First-principles data

zinc silicon nitride (ZnSiN₂) (#160), biaxial ε∥ = -0.8%, (0001) plane | PBE+D3(BJ) | volume 10.4 Å³ per atom
Nb₂TiCN₂ (#156), uniaxial strain ∥ [11-20]: -1.2% | PBEsol | volume 10.3 Å³ per atom
L12 Pt₃Fe | PBE (remark: not the ground state) | volume 14.9 Å³ per atom [experimental value: volume = 14.42 Å³/atom (diffraction)]
yttrium scandate (YScO₃) (#194), uniaxial strain ∥ [1-100]: +0.8% | MACE-MPA-0 (machine-learned potential) | volume 13.9 Å³ per atom
Cr₃Nb₂Zr₃N₈ (#6) | MACE-MPA-0 (machine-learned potential) | volume 10.5 Å³ per atom
CuTi (#194) | EAM (force field) (remark: doubtful: it relaxed to a cell whose proportions differ from the given one's by over 8%) | volume 15.0 Å³ per atom [experimental value: CuTi (P4/mmm): volume = 14.08 Å³/atom (diffraction)]
CaCuOS (Pmmm), at 3 GPa | PBE | volume 16.1 Å³ per atom
Ag₃KSe₂ (#12) | PET-OMAD-S (machine-learned potential) | volume 23.1 Å³ per atom [experimental value: volume = 23.98 Å³/atom (diffraction)]
PbSnO2Se (P4/mmm) | SevenNet-l3i5 (machine-learned potential) | volume 18.8 Å³ per atom
high quartz (silica) | PBE | volume 14.0 Å³ per atom [experimental value: volume = 13.23 Å³/atom (diffraction)]
PbIn₂P₂ (#63), uniaxial strain ∥ [100]: -1.6% | PET-OMat-S (machine-learned potential) | volume 25.6 Å³ per atom
NbAgS₃ (#146), R3 chemical order, 75% hetero-pairs | MACE-MPA-0 (machine-learned potential) | volume 20.9 Å³ per atom
3R-indium monoselenide | PBE+D3(BJ) | volume 29.3 Å³ per atom
low-temperature Ir₂LaSi₂ | PBE | volume 17.8 Å³ per atom [experimental value: volume = 17.18 Å³/atom (diffraction)]
BiAuS₂ (#156) | PBEsol | volume 26.0 Å³ per atom
SnGe2SiO8 (Cmmm), -1.5% uniaxial strain along [100] | LDA | volume 9.4 Å³ per atom